orthorhombic GdFeO3: calculated and measured properties

Bulk modulus
- calculated, revPBE+D3, under hydrostatic pressure: 169 GPa
- calculated, B3LYP: 180 GPa
- calculated, DFT-LDA: 237 GPa
- calculated, BLYP: 153 GPa
- calculated, PBE0: 193 GPa
- calculated, r2SCAN+D3, under hydrostatic pressure: 194 GPa
- calculated, LAK, under hydrostatic pressure: 179 GPa
- calculated, PBEsol, Reuss's bound at 300 K, on the crystal relaxed again in that: 173 GPa
- calculated, HSE06+D3: 202 GPa
- calculated, DFT (PBE): 165 GPa
- calculated, DFT (r2SCAN): 190 GPa
- calculated, DFT (PBEsol): 180 GPa
- calculated, hybrid DFT (HSE06): 192 GPa
- calculated, rev-vdW-DF2: 174 GPa
- lab: 182 GPa (GdFeO3-type perovskite, isothermal, from high-pressure compression)
- lab: 182.9 GPa (orthorhombic perovskite, single crystal, high-pressure single-crystal X-ray diffraction)

Curie-Weiss temperature
- calculated, DFT (r2SCAN): -296 K
- lab: -4.3 K